tetragonal VZrGe (P4/nmm) by DFT-r2SCAN → cell parameter a 3.714 Å, unit-cell parameter c 7.328 Å, theoretical density 7.057 g cm⁻³, avg. NN distance r_NN 2.646 Å, Zr–neighbour distance averaged over the 5 closest atoms 2.781 Å
rhombohedral Li2PdBa (R-3m) by DFT-PBEsol → formation energy from the elements -0.18 eV atom⁻¹
hexagonal ordered Si0.5Sn0.5 (P63mc) by DFT (LDA) → computed E_gap 0.26 eV
tetragonal AlAgSe2 (P-4m2), under biaxial strain of +1.5% in the (001) plane, other dimensions fixed by DFT-PBEsol → ΔE vs. the undeformed cell 4.139 meV atom⁻¹, average in-plane normal stress (+ tensile, − compressive) 1.812 GPa
orthorhombic MoP2 (Cmc21), -1% biaxial strain parallel to (100) by DFT-r2SCAN → maximum first-shell Mo–neighbour separation r_max 2.490 Å, lattice strain Δd/d_0 of the (100) planes 0.625 %
tetragonal RhMnSrP2 (I-4m2) by DFT-r2SCAN → elastic stiffness constant C33 92.54 GPa, elastic stiffness constant C44 39.13 GPa, isotropic Poisson ratio (VRH) 0.259, longitudinal sound speed in the polycrystalline material 5.301 km/s, transverse sound velocity v_t of the polycrystalline aggregate 3.023 km/s, θ_D^el 383.8 K
hexagonal GaZnY (P63mc), at 12 GPa by DFT (LDA) → mean atomic volume 16.8 Å^3/atom
monoclinic Bi4CdMgBa4 (Cm) by SevenNet-l3i5 (machine-learned potential) → bulk modulus B 20 GPa
trigonal Pb9GdLa2 (P-3m1) by HISS → magnetization M 0.61 Bohr magnetons per atom
AlInGa4P2As4 (C222) by BEEF-vdW → transverse sound velocity v_t of the polycrystalline aggregate 2.950 km/s, θ_D^el 338.2 K
trigonal ordered Ta0.5Nb0.5Mo2 (P-3m1) by PET-OMat-S (machine-learned potential) → polycrystalline shear modulus in the Voigt-Reuss-Hill approximation 84.48 GPa, aggregate Young's modulus Y (VRH) 225.6 GPa, elastic stiffness constant C11 339.2 GPa, elastic stiffness constant C12 169.7 GPa, elastic stiffness constant C13 183.6 GPa, elastic stiffness constant C33 305.5 GPa
cubic Ca4Po3Te (Pm-3m), under biaxial strain of +3.6% in the (001) plane, other dimensions fixed by AK13 → computed E_gap 2.83 eV
tetragonal NbSrNO2 (I4cm) by DFT-PBEsol (remark: without LO-TO splitting) → top zone-centre optical mode 903 1/cm
Cu3Te (Pm-3m) by TM → density of states within about 0.2 eV of the Fermi energy 0.185 states/eV per atom, average v_F 9.924 10⁵ m/s
trigonal Cd3MgS3Se (P3m1), under biaxial strain of +2.4% in the (0001) plane, other dimensions fixed by DFT-PBEsol (remark: doubtful) → average ε_∞ 5.984, n_∞ (orientational average) 2.446
tetragonal PtMn2W (P4/mmm) by PBEsol+SOC → computed E_gap 0.00 eV
orthorhombic Li4KCsAsP (Pmm2) by DFT-PBEsol (remark: doubtful) → average ε_∞ 6.262, n_∞ (orientational average) 2.502
tetragonal Al3Rh2Ti (P4/mmm), under biaxial strain of +1.5% in the (001) plane, other dimensions fixed by DFT-r2SCAN → lowest ω_opt(Γ) (< 0 if imaginary) 111.2 1/cm
orthorhombic GeN (Pnnm) by PET-OMAD-S (machine-learned potential) → mean atomic volume 14.6 Å^3/atom
monoclinic Cd3SnSTe3 (Pm), in the unit cell of SnGe3STe3 by DFT-PBEsol → density of states within about 0.2 eV of the Fermi energy 0.204 states/eV per atom
tetragonal In2CdS4 (I-4) by DFT-PBEsol (remark: doubtful) → computed E_gap 1.46 eV; vs lab value: In2CdS4 (Fd-3m): band gap = 2.2 eV (single crystal, 0 K, electrical measurements)
V2Ga (I4/mmm) by DFT-PBEsol → ρλ figure of merit for basal-plane transport 7.400 10⁻¹⁶ Ω m², isotropic Poisson ratio (VRH) 0.273, longitudinal sound speed in the polycrystalline material 6.474 km/s, transverse sound velocity v_t of the polycrystalline aggregate 3.617 km/s, θ_D^el 504.0 K
cubic Al2RuTi (F-43m), +2.4% biaxial strain parallel to (001) by DFT-PBEsol (remark: without LO-TO splitting) → top zone-centre optical mode 372 1/cm
tetragonal ZrTi4N4 (I4/m) by WC → computed E_gap 0.00 eV